Simulation summary

As measured, HfO2 (monoclinic, P21/c) has a band gap of 6.0 eV (approximate). When tetragonal HfO2 is calculated with HSE06@PBE, the theoretical band gap is 6.41 eV. Experimentally, unstrained Ge2SSe (alloy, Pnma) has a band gap of 1.38 eV (polarised absorption and photoreflectance). When Ge2SSe (space group P21/m) (uniaxial strain ε = -2.4% along [100]) is calculated with GLLB-SC, the theoretical band gap is 1.45 eV. We ran GW (G₀W₀@PBE) on AlIn3O6 (space group R3) (+1.6% biaxial strain in the (0001) plane) and found that its theoretical band gap is 2.60 eV. We ran HSE06@PBE on In2GeSiO7 (space group Cm) ((001) in-plane biaxial strain of +1.2%) and found that its theoretical band gap is 4.15 eV. We ran GW (G₀W₀@PBE) on NaYAsBr (space group R3m) (at 4 GPa) and found that its theoretical band gap is 2.58 eV. When GaAlBN3 (space group P3m1) is calculated with DFT (LDA), the theoretical band gap is 3.34 eV. When BaSrCa2Ti4O12 (space group I4/mmm) ((001) in-plane biaxial strain of +3%) is calculated with PBE0+D3(BJ)-ATM, the theoretical band gap is 3.89 eV. As measured, TiO2 (anatase, I41/amd) at ambient pressure has a band gap of 3.2 eV. When anatase TiO2 (space group I41/amd) (at a pressure of 12 GPa) is calculated with GW (G₀W₀@PBE), the theoretical band gap is 3.46 eV. In the lab, SnS (Pnma) shows a band gap of 1.08 eV (orthorhombic). When SnS (space group Pnma) is calculated with GW (G₀W₀@PBE), the theoretical band gap is 0.87 eV. When RhCoAl2 (space group P4/mmm) is calculated with RPBE, the theoretical band gap is 0.00 eV. We ran hybrid DFT (HSE06) on HfZr3O8 (space group C222) (+2.25% biaxial strain in the (001) plane, other dimensions held) and found that its theoretical band gap is 5.48 eV. When SnGe3O8 (space group Immm) (uniaxial strain ε = -0.8% along [010]) is calculated with PBE+D3(BJ), the theoretical band gap is 1.03 eV. We ran DFT (LDA) on AuMnAs (space group P4/nmm) (remark: not the ground state) and found that its theoretical band gap is 0.00 eV. When In6NBr3 (space group Fm-3m) is calculated with AM05, the theoretical band gap is 0.00 eV. When SF4 (space group P212121) is calculated with PBE+D3(BJ), the theoretical band gap is 4.64 eV. We ran PW91 on YAlSe3 (space group R-3c) and found that its theoretical band gap is 0.73 eV.